We ran DFT-r2SCAN on Mg2Si in Fm-3m and found that its B$_{0}$ is 58 GPa. Measurements on it find a bulk modulus of 55 GPa.

We ran DFT-HSE06 on VPdPt$_{4}$ in C2/m, No. 12 and found that its formation energy from the elements is -0.34 eV atom⁻¹.

We ran DFT-r2SCAN on HfZrCSe in P-6m2, No. 187 and found that its DOS within ~0.4 eV of E$_{F}$ is 0.213 states/eV per atom.

When bcc W is calculated with OFR2, the DOS within ~0.4 eV of E$_{F}$ is 0.472 states/eV per atom.

When AuCuAgS$_{2}$ in P4/mmm, No. 123 (1 + 1 superlattice) is calculated with DFT-r2SCAN, the formation energy from the elements is -0.08 eV atom⁻¹.

When Y2Co3RuSi2Ge2 in Pm (2 + 2 superlattice) is calculated with PET-OMat-S (machine-learned potential), the volume per atom is 15.8 Å^3/atom.

We ran mTASK on MgZnS2 in P3m1 (3 + 3 superlattice) and found that its average electron effective mass is 0.33 mₑ.

We ran MACE-MPA-0 (machine-learned potential) on CoPtCu in C2/m, No. 12 and found that its G$_{VRH}$ is 75.05 GPa, its VRH-averaged elastic modulus E is 198.3 GPa, its Hill-averaged Poisson ratio is 0.321, its polycrystalline longitudinal elastic wave velocity v$_{l}$ is 4.618 km/s, its transverse wave speed c$_{T}$ in a polycrystalline solid is 2.369 km/s and its Debye temperature Θ$_{D}$ from the average sound velocity is 334.8 K.

We ran LAK on Pt$_{2}$In$_{3}$ in P-3m1, No. 164 and found that its DOS within ~0.4 eV of E$_{F}$ is 0.206 states/eV per atom.

We ran DFT-PBEsol on La$_{2}$Ir$_{2}$AlGa$_{2}$ in Cm, No. 8 and found that its DOS within ~0.4 eV of E$_{F}$ is 0.575 states/eV per atom.

We ran DFT-r2SCAN on Pd$_{5}$Ru in Cmmm, No. 65 and found that its formation energy from the elements is 0.13 eV atom⁻¹.

We ran DFT-PBEsol on Au$_{8}$CuAgIn$_{2}$ in Pmmm, No. 47 (1 + 1 superlattice) and found that its formation energy from the elements is -0.07 eV atom⁻¹.

When a sheet of PbSnSe2 is calculated with r2SCAN+rVV10, the unit cell dimension a is 3.956 Å, the average nearest-neighbour interatomic distance is 2.755 Å and the thickness d from the bottommost to the topmost atom is 6.187 Å.

We ran DFT-PBEsol on Cr2TiTe2Se2 in Cm (1 + 1 superlattice) and found that its net spin moment is 0.93 Bohr magnetons per atom.

We ran PET-MAD-S 1.6 (machine-learned potential) on RhAuCd2In2 in P4/mmm (2 + 2 superlattice) and found that its volume per atom is 22.4 Å^3/atom.

When 4H-SnSe$_{2}$ is calculated with r2SCAN+D3(BJ), the volume per atom is 26.3 Å^3/atom. In the lab, SnSe2 (P-3m1) shows a volume of 25.74 Å³/atom (diffraction).